Computed values

DFT-LDA run on NiO, sheet, -1% biaxial strain in its plane finished: mean density of states in a window of roughly ±0.2 eV centred on EF = 1.047 states/eV per atom, near-EF spin polarization = -21.13 %, highest spin moment of any atom = 0.607 μ_B
DFT (PBE) run on Ga1 O3 Sc1 (space group R32, rhombohedral), biaxial ε∥ = +1.2%, (0001) plane finished: lowest optical phonon frequency at Γ (imaginary shown as negative) = 154.6 cm-1
r2SCAN meta-GGA run on Ta2 Ti1 (space group Fd-3m, cubic), same cell size and shape as HfTa2 finished: mean density of states in a window of roughly ±0.2 eV centred on EF = 1.298 states/eV per atom, near-EF spin polarization = -65.89 %, highest spin moment of any atom = 0.860 μ_B
CHGNet 0.3.0 (machine-learned potential) run on Ba4FeNiO8 (space group Pc), +2.25% biaxial strain in the (001) plane, other dimensions held finished: E_strained − E_unstrained = 5.810 meV/atom, average in-plane normal stress (+ tensile, − compressive) = 2.310 GPa
DFT (PBE) run on TiO2 (titanium dioxide) (space group Fd-3m, cubic), biaxial ε∥ = +1.5%, (001) plane finished: calculated bandgap = 3.16 eV; vs observed: unstrained TiO2 (phase not stated): band gap = 3.2 eV (pure)
GW (G0W0 from PBE) run on CsPbCl2Br perovskite (space group P4/mmm, tetragonal) finished: calculated bandgap = 3.03 eV; vs observed: CsPbCl2Br (alloy, Pnma): band gap = 2.88 eV
r2SCAN meta-GGA run on Mo1 S4 W1, 2D sheet, biaxial in-plane strain ε = -1% finished: ionisation energy = 5.97 eV
r2SCAN meta-GGA run on orthorhombic perovskite calcium manganite (remark: not the ground state) finished: highest spin moment of any atom = 2.790 μ_B, relative total energy (P63/mmc phase taken as zero) = -78.93 meV/atom; vs observed: ordered moment = 2.7 μB (perovskite, for Mn, 97% of Mn as Mn4+)
PET-MAD-S 1.6 (machine-learned potential) run on Ga2 S1 Te2 (space group R3m, rhombohedral) (remark: doubtful: it includes the strain energy of another functional's geometry) finished: E_f = -0.32 eV/atom
r2SCAN meta-GGA run on Ta (space group Im-3m), +3% biaxial strain in the (110) plane finished: calculated bandgap = 0.00 eV; vs observed: unstrained Ta (Im-3m): band gap = 0 eV (a metal, no gap)
SevenNet-0 (machine-learned potential) run on Pb4 S2 Se1 Te1 (space group Pmmm, orthorhombic) (remark: without LO-TO splitting) finished: highest phonon wavenumber at q = 0 (without LO–TO splitting) = 185 cm-1
DFT-LDA run on Co1 Ni1 O2 (space group P2/m, monoclinic) (remark: doubtful) finished: mean density of states in a window of roughly ±0.4 eV centred on EF = 1.067 states/eV per atom
r2SCAN meta-GGA run on InS (indium monosulfide), 2D sheet, uniaxial strain of +1.6% in the sheet plane, transverse to the shortest primitive vector (remark: doubtful) finished: hole conductivity effective mass (directional harmonic mean) = 3.046 mₑ
r2SCAN meta-GGA run on CoSO4 (cobalt sulfate) (space group Cmcm, orthorhombic) (remark: without LO-TO splitting) finished: highest phonon wavenumber at q = 0 (without LO–TO splitting) = 1218 cm-1
BLYP run on sphalerite (zinc sulfide), (001)-plane biaxial strain: +3%, cell clamped out of plane finished: E_strained − E_unstrained = 14.04 meV/atom, average in-plane normal stress (+ tensile, − compressive) = 3.572 GPa
PET-MAD-S 1.6 (machine-learned potential) run on CuAu-ordered GaAlN2 finished: Hill-averaged shear modulus GH = 121.4 GPa, Young's modulus (Voigt–Reuss–Hill average) = 302.5 GPa, single-crystal elastic constant C11 = 400.2 GPa, single-crystal elastic constant C12 = 43.20 GPa, single-crystal elastic constant C13 = 151.5 GPa, single-crystal elastic constant C33 = 291.5 GPa
PET-OMat-S (machine-learned potential) run on face-centered cubic hafnium finished: Hill-averaged shear modulus GH = 39.27 GPa, Young's modulus (Voigt–Reuss–Hill average) = 102.7 GPa, single-crystal elastic constant C11 = 115.9 GPa, single-crystal elastic constant C12 = 75.04 GPa, single-crystal elastic constant C44 = 60.73 GPa, Hill-averaged Poisson ratio = 0.307; vs observed: Hf (P63/mmc): shear modulus = 54.7 GPa (298 K, ultrasonic interferometry), Young's modulus = 141 GPa (97.0 wt% Hf, 2.8 wt% Zr), Poisson's ratio = 0.3 (97.0 wt% Hf, 2.8 wt% Zr)
DFT-LDA run on In1 N2 Sc1 (space group P4/mmm, tetragonal) finished: single-crystal elastic constant C33 = 335.2 GPa, single-crystal elastic constant C44 = 133.0 GPa
PBEsol0 run on BaSrTi2O6 (space group Pmm2) finished: calculated bandgap = 4.02 eV; vs observed: Ba0.5Sr0.5TiO3 (alloy, Pm-3m): optical gap = 3.96 eV (film)
DFT (PBE) run on alpha-alane (aluminum hydride), uniaxial strain ε = -2% along [0001] finished: average volume per atom = 8.5 Å3/atom; vs observed: unstrained AlH3 (Pnnm): volume = 9.52 Å³/atom (293 K, diffraction)
r2SCAN meta-GGA run on B1 Ga1 In4 P6 (space group Cm, monoclinic) finished: CBM effective mass = 0.18 mₑ
DFT (PBEsol) run on otavite (cadmium carbonate) (remark: without LO-TO splitting) finished: highest phonon wavenumber at q = 0 (without LO–TO splitting) = 1389 cm-1; vs observed: highest zone-centre phonon = 1393 cm⁻¹ (powder, Raman at ambient conditions)
PET-OMat-S (machine-learned potential) run on ZrHfN2 (space group Pmmn) finished: average volume per atom = 11.9 Å3/atom
vdW-DF run on M'-YTaO4 (space group P2/c) finished: E_f = -3.54 eV/atom; vs observed: formation enthalpy = -2067 kJ/mol, or -3.571 eV/atom (M' monoclinic, powder, 298 K, oxide melt solution calorimetry with literature oxide enthalpies)
r2SCAN meta-GGA run on Si2GeSn (space group P3m1), +1.5% biaxial strain in the (0001) plane finished: E_strained − E_unstrained = 5.511 meV/atom, average in-plane normal stress (+ tensile, − compressive) = 2.464 GPa
r2SCAN+rVV10 run on chalcopyrite silver indium sulfide (space group I-42d, tetragonal), (110)-plane biaxial strain: -3%, cell clamped out of plane finished: CBM effective mass = 0.13 mₑ
PBE+D3(BJ) run on Mo2 S8 V1 W1 (space group P3m1, trigonal), biaxial ε∥ = -1.5%, (0001) plane finished: mean density of states in a window of roughly ±0.4 eV centred on EF = 0.172 states/eV per atom, near-EF spin polarization = -15.63 %, highest spin moment of any atom = 0.627 μ_B, E_strained − E_unstrained = 7.081 meV/atom, average in-plane normal stress (+ tensile, − compressive) = -4.348 GPa
r2SCAN meta-GGA run on ZrTe2 (zirconium ditelluride) (space group Pa-3, cubic) finished: average volume per atom = 30.6 Å3/atom
r2SCAN meta-GGA run on epsilon-Fe2N-type ditungsten carbide finished: unit cell dimension a = 5.235 Å, unit-cell parameter c = 4.748 Å, crystallographic density Dx = 16.78 g/cm^3, mean nearest-neighbour (NN) spacing = 2.103 Å, shortest W–neighbor distance in the first coordination shell = 2.099 Å, longest W bond length in the first coordination shell = 2.119 Å; vs observed: a = 5.19, c = 4.724 Å (ε-Fe2N type, powder, neutron diffraction); W2C (hexagonal close-packed, P63/mmc): density = 17.34 g/cm³ (X-ray density)
SevenNet-l3i5 (machine-learned potential) run on Hf3 O8 Zr1 (space group P-43m, cubic) finished: lowest optical phonon frequency at Γ (imaginary shown as negative) = -130.3 cm-1
DFT (PBE) run on Tl3ClBr2 (space group P-6m2), +1.2% biaxial strain in the (0001) plane finished: hole conductivity effective mass (directional harmonic mean) = 0.442 mₑ, E_strained − E_unstrained = 0.622 meV/atom, average in-plane normal stress (+ tensile, − compressive) = 0.252 GPa
HSE06@PBE run on ZrNF (space group F-43m), +1% uniaxial strain along [001], other dimensions held finished: calculated direct gap Eg,dir = 5.415 eV